Q: What does HSE06@PBE give for GaAl2N3 in Cmc21?
A: The calculated minimum direct band gap is 4.693 eV.
As measured, GaAl2N3 (alloy, P63mc) has a band gap of 4.87 eV (film, optical transmittance and reflectance).

Q: What does LDA give for orthorhombic RhCo₁₁ in Pmm2, no. 25 (5 GPa)?
A: The DOS near EF (about ±0.4 eV) is 1.285 states/eV per atom, the spin polarization near the Fermi level is -7.57 % and the maximum atom-resolved spin moment is 1.594 μ_B.

Task: estimate the PBE result for orthorhombic CsLaZr₂O₆ in Amm2, no. 38 (-2% strain applied along the [010] axis).
Answer: direction-averaged hole mass mh (harmonic mean) 1.450 m0, strain energy per atom 3.914 meV/atom and uniaxial tensile stress (negative in compression) -4.207 GPa

Task: estimate the MACE-MPA-0 (machine-learned potential) result for Sr3HfTiO7 in I4mm (-0.75% uniaxial strain along [001]).
Answer: V/N 14.1 Å³/atom

Q: What does PBEsol give for orthorhombic Sr₂PdO₃ in Immm, no. 71 (+1% strain applied along the [001] axis) (remark: without LO-TO splitting)?
A: The highest Γ-point phonon frequency is 653 cm^-1.

Q: What does PET-OMat-S (machine-learned potential) give for GeSc2Se2Te2 in I-4m2 (+0.8% biaxial strain in the (001) plane)?
A: The strain energy per atom is 1.478 meV/atom and the average of the two in-plane principal stresses (tension taken as positive) is 1.080 GPa.

Q: What does PBE give for LaZnSbS in P4/nmm (-1.5% biaxial strain in the (100) plane)?
A: The calculated electronic band gap is 0.00 eV.

Task: estimate the PBE result for anatase TiO₂.
Answer: εs 59.4
Experimentally, TiO2 (I41/amd) has a static permittivity of 31 (anatase, average over directions).

Task: estimate the SevenNet-l3i5 (machine-learned potential) result for tetragonal HfSi₃N₄ in P4/mmm, no. 123 (remark: doubtful: it relaxed to a cell whose proportions differ from the given one's by over 8%; without LO-TO splitting).
Answer: highest Γ-point phonon frequency 993 cm^-1

Q: What does r2SCAN+D3(BJ) give for cubic Se in Pm3̄m, no. 221 (+3.6% biaxial strain parallel to (001))?
A: The V/N is 22.9 Å³/atom.
Experimentally, unstrained Se (P21/c) has a volume of 28.47 Å³/atom (173 K, diffraction).

Q: What does r2SCAN give for bcc K?
A: The DOS near EF (about ±0.2 eV) is 0.702 states/eV per atom and the mean Fermi speed is 8.991 10⁵ m/s.

Task: estimate the LDA result for VSnS2Se2 in P3m1 (-0.8% biaxial strain in the (0001) plane).
Answer: magnetic moment 0.17 Bohr magnetons per atom